Ba₃SeO₆ in R3̄, rhombohedral, neutral Ba vacancy (VBa) (9-fold site), 30-atom cell, from the pure elements | r2SCAN meta-GGA | defect formation enthalpy ΔHf 8.72 eV
Zn₂TiO₄ in P4₃22, tetragonal | vdW-DF2 (remark: doubtful: it includes the strain energy of another functional's geometry) | formation energy per atom -2.38 eV atom⁻¹; vs expt.: formation enthalpy = -1649.8 kJ/mol, or -2.4427 eV/atom (tetragonal, 298 K)
(100)-oriented YZnNiGe₂ surface in I4̄m2, tetragonal, 6.0 Å film | DFT (PBEsol) (remark: doubtful) | N(E) within ~0.2 eV of EF 0.610 states/eV per atom
CaAuZn3, (100) film, about 8 Å thick, with Ag for the outermost Au | HSE06 hybrid DFT | electron work function 3.53 eV
Rh₂CuGe in Fm3̄m, cubic, substitutional Ru impurity at the Rh site (RuRh), 1 in 16 | r2SCAN+rVV10 (remark: doubtful) | ΔE_sub 0.73 eV
TaNb₃Ga₂ in Amm2, orthorhombic | N12 | theoretical band gap Eg 0.00 eV
CsO in Cmce, orthorhombic | PET-OMAD-S (machine-learned potential) | average volume per atom 25.0 Å^3/atom; vs expt.: CsO (Immm): volume = 26.11 Å³/atom (diffraction)
Ni₂AuCu₈, (001) thin film, about 11 Å thick (on the ordered crystal's own axes), with Pt for the outermost Cu | DFT (PBEsol) | average nearest-neighbor distance 2.460 angstrom | thickness t measured between outermost atomic centres 10.63 angstrom | first-neighbor distance from a substitutional site to the film's host atoms 2.527 angstrom
CdGeAs₂ in P4̄m2, tetragonal | vdW-DF3-opt1 | N(E) within ~0.4 eV of EF 0.252 states/eV per atom
Hf₃Se₂, neutral Se vacancy (VSe) in a sheet, 20-atom cell, Hf-rich | r2SCAN meta-GGA | defect formation enthalpy ΔHf 1.27 eV
BaCaF2 in R-3m | r2SCAN+rVV10+SOC | average volume per atom 25.9 Å^3/atom
ScGe₂TaO₈ in I4̄, tetragonal, neutral antisite Ta on the Ge sublattice (TaGe) (site 1 of 2), 24-atom cell, from the pure elements | HSE06 hybrid DFT | defect formation enthalpy ΔHf -2.23 eV
TiNb₂Mo₃ in P4/mmm, tetragonal | PET-OMat-S (machine-learned potential) | lowest optical-branch frequency at the BZ center (negative for an imaginary mode) 58.47 cm⁻¹
Mn₈Ge in I4/mmm, tetragonal | HSE06 hybrid DFT | N(E) within ~0.4 eV of EF 0.556 states/eV per atom
InAl₂P₃ in Cc, monoclinic | r2SCAN meta-GGA | average volume per atom 22.0 Å^3/atom
(100)-oriented Mn₄Co₃Ni surface in I4/mmm, tetragonal, 4.0 Å film | DFT (PBEsol) (remark: doubtful) | spin polarisation of the electronic states near the Fermi level 45.58 %
L12 Ni₃Ge in Pm3̄m, cubic, substitutional Sb impurity at the Ni site (SbNi), 16.7% Sb | HSE06 hybrid DFT | N(E) within ~0.4 eV of EF 0.397 states/eV per atom
CaCuIn in P-62m, (10-10) surface, 19.1 Å film | r2SCAN meta-GGA | average nearest-neighbor distance 2.838 angstrom | film thickness t from the outermost nuclear positions 17.93 angstrom | smallest interatomic separation 2.699 angstrom
Cu₃NiAl₆ in Amm2, orthorhombic | DFT (PBEsol) | formation energy per atom -0.21 eV atom⁻¹
(110)-oriented Ta₃Mn surface in P4/mmm, tetragonal, 4.4 Å film | HSE06 hybrid DFT | theoretical band gap Eg 0.00 eV
MgYNi4 in F-43m | HSE06 hybrid DFT | N(E) within ~0.4 eV of EF 0.456 states/eV per atom
(110)-oriented Pd₄NiAl₅ surface in P4/mmm, tetragonal, 8.5 Å film | BEEF-vdW | N(E) within ~0.2 eV of EF 0.421 states/eV per atom
(100)-oriented CdHg₄Se₂Te₃ surface in I4̄m2, tetragonal, 9.0 Å film | HSEsol | theoretical band gap Eg 1.20 eV
Ge3SSeTe in P1, neutral S vacancy (site 1 of 2), 36-atom cell | HSE06 hybrid DFT | theoretical width of the largest electronic gap close to EF 0.371 eV | theoretical HOMO-LUMO gap 0.371 eV
K2SCl4Br2 in I4/m | HSE06 hybrid DFT | theoretical band gap Eg 2.59 eV
Li₃Ba₂TaN₄ in C2/c, monoclinic | MS0 | harmonic mean of the directional hole effective masses 1.723 mₑ
RhPd₂In₄ in I4/mmm, tetragonal, neutral In vacancy (VIn), 28-atom cell, from the pure elements | PET-OMat-S (machine-learned potential) | defect formation enthalpy ΔHf 0.96 eV
Mg2Pd2Ag9Au3 in Amm2 | PET-OMat-S (machine-learned potential) | average volume per atom 17.4 Å^3/atom
SrMg₆In₂ in P4/mmm, tetragonal | r2SCAN+SOC | N(E) within ~0.4 eV of EF 0.383 states/eV per atom
HfS₃ in P2₁/m, monoclinic, substitutional La impurity at the Hf site (LaHf), 1 in 8 | r2SCAN+D3(BJ)-ATM | ΔE_sub 0.34 eV
rocksalt TiC in Fm3̄m, cubic, substitutional Ge impurity at the C site (GeC), 1 in 27 | DFT (PBEsol) | N(E) within ~0.4 eV of EF 0.179 states/eV per atom
La₂RhIn₈ in Cmmm, orthorhombic, substitutional Sn impurity at the In site (SnIn) (site 1 of 3), 1 in 24 | HSE06 hybrid DFT | N(E) within ~0.4 eV of EF 0.327 states/eV per atom